Computed values

With PET-OMAD-S (machine-learned potential), we obtain for ZrIrBi (F-43m) a bulk modulus B of 132 GPa.
Calculations on ordered GaSe<sub>0.5</sub>S<sub>0.5</sub> (P1) with r²SCAN+rVV10 (remark: doubtful: it includes the strain energy of another functional's geometry) yield an enthalpy of formation of -0.74 eV per atom.
With MACE-MPA-0 (machine-learned potential), we obtain for La<sub>2</sub>CuC (Immm) a softest optical mode frequency at q = 0 (negative if unstable) of 58.37 cm⁻¹.
Calculations on Ba2NbSnO6 (Fm-3m) with LDA yield a DOS within ~0.4 eV of E<sub>F</sub> of 0.299 states/eV per atom.
With PBEsol, we obtain for CaCd<sub>4</sub>Se<sub>4</sub>Te (Cm) a mean atomic volume of 24.0 A^3/atom.
Calculations on Li3Lu2ScSe6 (P-31m) with TASK yield a harmonic average of the effective mass of holes over crystal directions of 0.438 m₀.
Calculations on GeCl<sub>3</sub> (R-3) (constrained to the SiCl<sub>3</sub> lattice) with HISS yield a computed direct band gap of 5.452 eV.
Calculations on CuF<sub>3</sub> (C2/m) ((001) plane strained biaxially by -0.8%) with rVV10 (remark: without LO-TO splitting) yield a highest optical phonon frequency at Γ of 476 cm⁻¹.
Calculations on delta-CsPbI<sub>3</sub> (Pnma) with r²SCANh+SOC yield a computed band-gap energy of 2.60 eV.
Calculations on ordered Si<sub>0.5</sub>Ge<sub>0.25</sub>Sn<sub>0.25</sub> (Fmm2) (at p = 2 GPa) with PET-OMat-S (machine-learned potential) yield a mean atomic volume of 25.3 A^3/atom.
Calculations on B8 BaO with PBEsol yield an in-plane (⊥ c) lattice thermal conductivity at 300 K of 3.935 W m-1 K-1. Experimentally, BaO (Fm-3m) has a thermal conductivity of 3 W/(m K) (300 K, experimental value quoted from Landolt-Börnstein).
With r2SCAN, we obtain for Fe<sub>2</sub>Ni<sub>2</sub>Ga (R-3m) an enthalpy of formation of -0.16 eV per atom.
With PBEsol, we obtain for Sc<sub>2</sub>InAlN<sub>4</sub> (P4mm) (remark: without LO-TO splitting) a highest optical phonon frequency at Γ of 734 cm⁻¹.
Calculations on Ni3S (Cmcm) with r2SCAN yield a Debye temperature Θ<sub>D</sub> from the average sound velocity of 406.3 K.
With r2SCAN, we obtain for BaPtO₃ (barium platinate) (Cmcm, No. 63) (remark: without LO-TO splitting) a highest optical phonon frequency at Γ of 586 cm⁻¹.
Calculations on Ba<sub>4</sub>Zn<sub>2</sub>AsP<sub>3</sub> (Cm) with HSE06 yield an enthalpy of formation of -1.06 eV per atom.
Calculations on InGaSe2 (R3m) with PET-OMAD-S (machine-learned potential) yield an elastic stiffness constant C<sub>44</sub> of 21.71 GPa, an isotropic Poisson ratio (VRH) of 0.314, a polycrystalline longitudinal sound velocity of 3.382 km s⁻¹, a v<sub>t</sub> (polycrystal) of 1.761 km s⁻¹ and a Debye temperature Θ<sub>D</sub> from the average sound velocity of 207.4 K.
With PET-MAD-S 1.6 (machine-learned potential), we obtain for GeS<sub>2</sub> (Pnnm) a mean atomic volume of 21.9 A^3/atom. As measured, GeS2 (I-42d) has a volume of 22.88 Å³/atom (diffraction).
With AM05, we obtain for Li<sub>2</sub>Sn<sub>2</sub>BrCl<sub>5</sub> (P1) (remark: doubtful) an effective mass of electrons of 1.23 m₀.
With r2SCAN, we obtain for TiNbAl2 (P4/mmm) an enthalpy of formation of -0.44 eV per atom.
With PBEsol, we obtain for ordered Cd<sub>0.75</sub>Hg<sub>0.25</sub>Se (Pm-3m) a mean atomic volume of 22.4 A^3/atom.
Calculations on Nb<sub>2</sub>In (I4/mmm) with MS-PBEl yield a mean atomic volume of 19.2 A^3/atom.
Calculations on Zn<sub>2</sub>AlNO<sub>2</sub> (Cmc2<sub>1</sub>) with PBEsol yield a computed direct band gap of 1.791 eV.
Calculations on Ti<sub>6</sub>PdPt (Pm-3) ((110) plane strained biaxially by +2.25%) with HISS yield a mean atomic volume of 16.0 A^3/atom.